MgIn₂SnO₆ (space group P-6m2, No. 187) | GGA-PBE | density: 5.925 g/cm³ | mean distance to the nearest neighbour: 2.055 Å | lattice constant a: 3.570 Å | lattice constant c: 11.90 Å | mean distance from the Mg site to its 5 nearest neighbours: 2.058 Å
double perovskite Cs₂AgAsBr₆ | GGA-PBEsol | density: 4.886 g/cm³ | mean distance to the nearest neighbour: 2.893 Å | lattice constant a: 10.80 Å | mean distance from the As site to its 6 nearest neighbours: 2.648 Å
ordered GeS₀.₂₅Se₀.₂₅Te₀.₅ (space group Pmm2, No. 25) | GGA-PBE | density: 5.410 g/cm³ | mean distance to the nearest neighbour: 2.701 Å | lattice constant a: 4.035 Å | lattice constant b: 5.851 Å | lattice constant c: 8.537 Å | mean distance from the Ge site to its 6 nearest neighbours: 2.948 Å
BiVS₄ (space group P-6m2, No. 187) | PBE+D3(BJ) | density: 5.354 g/cm³ | mean distance to the nearest neighbour: 2.569 Å | lattice constant a: 3.408 Å | lattice constant c: 11.97 Å | mean distance from the S site to its 3 nearest neighbours: 2.569 Å
Cs₆ZnSnSe₆ (space group Cm, No. 8) | GGA-PBEsol | density: 4.365 g/cm³ | mean distance to the nearest neighbour: 2.903 Å | lattice constant a: 9.516 Å | lattice constant b: 14.16 Å | lattice constant c: 8.454 Å | β of the conventional cell: 103.7 °
HfSi2 (space group Fddd) | GGA-PBE | density: 8.018 g/cm³ | mean distance to the nearest neighbour: 2.639 Å | lattice constant a: 5.057 Å | lattice constant b: 8.631 Å | lattice constant c: 8.907 Å | mean distance from the Hf site to its 10 nearest neighbours: 2.815 Å [lab value: HfSi2 (Cmcm): density 8.03 g/cm³ (theoretical density)]
ScTaCl₈ (space group P2, No. 3) | PBE+D3(BJ) | density: 3.221 g/cm³ | mean distance to the nearest neighbour: 2.342 Å | lattice constant a: 6.114 Å | lattice constant b: 7.251 Å | lattice constant c: 6.212 Å | β of the conventional cell: 107.5 °
MnFeSi₄ (space group I422, No. 97) | GGA-PBEsol | density: 5.058 g/cm³ | mean distance to the nearest neighbour: 2.395 Å | lattice constant a: 5.575 Å | lattice constant c: 4.714 Å | mean distance from the Si site to its 15 nearest neighbours: 2.754 Å
Mn₂SnTiO₆ (space group R3, No. 146) | LDA | density: 5.818 g/cm³ | mean distance to the nearest neighbour: 1.975 Å | lattice constant a: 5.163 Å | lattice constant c: 13.81 Å | mean distance from the Sn site to its 6 nearest neighbours: 2.073 Å
Ruddlesden-Popper Sr₂TiO₄ (space group I4/mmm, No. 139) | GGA-PBEsol | density: 5.093 g/cm³ | mean distance to the nearest neighbour: 2.096 Å | lattice constant a: 3.872 Å | lattice constant c: 12.49 Å | mean distance from the Ti site to its 6 nearest neighbours: 1.951 Å [lab value: density 4.7 g/cm³, a = 3.884, c = 12.6 Å (K2MgF4 type)]
La₂NiAl₈ (space group P4/mmm, No. 123) | GGA-PBE | density: 4.173 g/cm³ | mean distance to the nearest neighbour: 2.832 Å | lattice constant a: 4.368 Å | lattice constant c: 11.52 Å | mean distance from the Ni site to its 8 nearest neighbours: 2.550 Å
TiBiLa₂O₆ (space group R3, No. 146) | GGA-PBEsol | density: 6.672 g/cm³ | mean distance to the nearest neighbour: 2.105 Å | lattice constant a: 5.934 Å | lattice constant c: 15.44 Å | mean distance from the La site to its 6 nearest neighbours: 2.421 Å
ordered Sn₀.₂₅Si₀.₇₅O₂ (space group C2/m, No. 12) | GGA-PBEsol | density: 5.177 g/cm³ | mean distance to the nearest neighbour: 1.808 Å | lattice constant a: 8.577 Å | lattice constant b: 5.681 Å | lattice constant c: 4.359 Å | β of the conventional cell: 91.63 °
Rb₂ZrWCl₆ (space group P-3m1, No. 164) | GGA-PBE | density: 3.980 g/cm³ | mean distance to the nearest neighbour: 2.741 Å | lattice constant a: 7.725 Å | lattice constant c: 5.318 Å | mean distance from the Rb site to its 12 nearest neighbours: 3.666 Å
Ru₂Ga (space group P6₃/mmc, No. 194) | GGA-PBEsol | density: 10.94 g/cm³ | mean distance to the nearest neighbour: 2.514 Å | lattice constant a: 4.337 Å | lattice constant c: 5.065 Å | mean distance from the Ru site to its first shell of neighbours: 2.726 Å
NiAg₂Zn (space group P4/mmm, No. 123) | GGA-PBEsol | density: 9.948 g/cm³ | mean distance to the nearest neighbour: 2.715 Å | lattice constant a: 3.847 Å | lattice constant c: 3.833 Å | mean distance from the Ag site to its 12 nearest neighbours: 2.717 Å
Y₄Te₃ (space group R-3m, No. 166) | r2SCAN+rVV10 | density: 5.776 g/cm³ | mean distance to the nearest neighbour: 3.053 Å | lattice constant a: 4.172 Å | lattice constant c: 42.25 Å | mean distance from the Y site to its first shell of neighbours: 3.064 Å
DyPtBi (space group F-43m), +0.5% biaxial strain in the (001) plane | GGA-PBE | density: 12.02 g/cm³ | mean distance to the nearest neighbour: 2.940 Å | shortest distance from Dy to its first shell of neighbours: 2.940 Å | longest distance from Dy to its first shell of neighbours: 2.940 Å
Sr2CaTi3O9 (space group P4/mmm) | r²SCAN | density: 4.733 g/cm³ | mean distance to the nearest neighbour: 2.098 Å | lattice constant a: 3.889 Å | lattice constant c: 11.66 Å | mean distance from the Ti site to its 6 nearest neighbours: 1.944 Å
LiAsSe2 (space group R-3m) | r²SCAN | density: 4.842 g/cm³ | mean distance to the nearest neighbour: 2.723 Å | lattice constant a: 3.841 Å | mean distance from the Li site to its 6 nearest neighbours: 2.775 Å
Ba₂ZrSnO₆ (space group P4/mmm, No. 123) | GGA-PBEsol | density: 6.682 g/cm³ | mean distance to the nearest neighbour: 2.243 Å | lattice constant a: 4.175 Å | lattice constant c: 8.279 Å | mean distance from the Zr site to its 4 nearest neighbours: 2.087 Å
In₃BN₄ (space group P3m1, No. 156) | GGA-PBE | density: 6.297 g/cm³ | mean distance to the nearest neighbour: 1.946 Å | lattice constant a: 3.373 Å | lattice constant c: 11.01 Å | mean distance from the B site to its 4 nearest neighbours: 1.879 Å
Cs₂ZrCl₃I₃ (space group R3m, No. 160) | GGA-PBEsol | density: 4.034 g/cm³ | mean distance to the nearest neighbour: 2.903 Å | lattice constant a: 7.987 Å | lattice constant c: 18.86 Å | mean distance from the Zr site to its 3 nearest neighbours: 2.431 Å
K₅AgSe₃ (space group P-62m, No. 189) | GGA-PBE | density: 2.635 g/cm³ | mean distance to the nearest neighbour: 3.011 Å | lattice constant a: 8.960 Å | lattice constant c: 4.898 Å | mean distance from the K site to its first shell of neighbours: 3.397 Å
LaYSc₂O₆ (space group Fm-3m, No. 225) | GGA-PBEsol | density: 5.357 g/cm³ | mean distance to the nearest neighbour: 2.167 Å | lattice constant a: 8.005 Å | mean distance from the Sc site to its 6 nearest neighbours: 2.001 Å
TiAl3-type Pd3In (space group I4/mmm), started as I4/mmm (form 2) | GGA-PBEsol | density: 11.52 g/cm³ | mean distance to the nearest neighbour: 2.772 Å | lattice constant a: 4.090 Å | lattice constant c: 7.484 Å | shortest distance from Pd to another atom: 2.772 Å [lab value: a = 4.1, c = 7.476 Å]
CrMoN2 (space group P63/mmc), P-3m1 order with 25% unlike pairs | GGA-PBE (remark: doubtful) | density: 8.030 g/cm³ | mean distance to the nearest neighbour: 2.072 Å
Pt₃Zn₃Sn₂ (space group Pmm2, No. 25) | GGA-PBE | density: 11.88 g/cm³ | mean distance to the nearest neighbour: 2.672 Å | lattice constant a: 4.050 Å | lattice constant b: 5.852 Å | lattice constant c: 6.011 Å | mean distance from the Zn site to its first shell of neighbours: 2.634 Å
SiO2 (space group I41/amd) | GGA-PBE | density: 3.763 g/cm³ | mean distance to the nearest neighbour: 1.773 Å | lattice constant a: 3.525 Å | lattice constant c: 8.534 Å | mean distance from the Si site to its 6 nearest neighbours: 1.790 Å [lab value: SiO2 (amorphous, fused quartz fiber): density 2.2 g/cm³]
M-type LuTaO₄ | GGA-PBE | density: 9.700 g/cm³ | mean distance to the nearest neighbour: 1.968 Å | lattice constant a: 6.939 Å | lattice constant b: 10.88 Å | lattice constant c: 5.050 Å | β of the conventional cell: 131.1 ° [lab value: LuTaO4 (phase not stated): density 9.75 g/cm³]
GeSn₂C₂ (space group R3m, No. 160) | GGA-PBEsol | density: 6.536 g/cm³ | mean distance to the nearest neighbour: 2.147 Å | lattice constant a: 3.355 Å | lattice constant c: 52.23 Å | mean distance from the Sn site to its first shell of neighbours: 2.509 Å
TiTaC₂ (space group Pmm2, No. 25) | GGA-PBEsol | density: 9.533 g/cm³ | mean distance to the nearest neighbour: 2.222 Å | lattice constant a: 2.794 Å | lattice constant b: 3.016 Å | lattice constant c: 5.225 Å | mean distance from the C site to its 12 nearest neighbours: 2.584 Å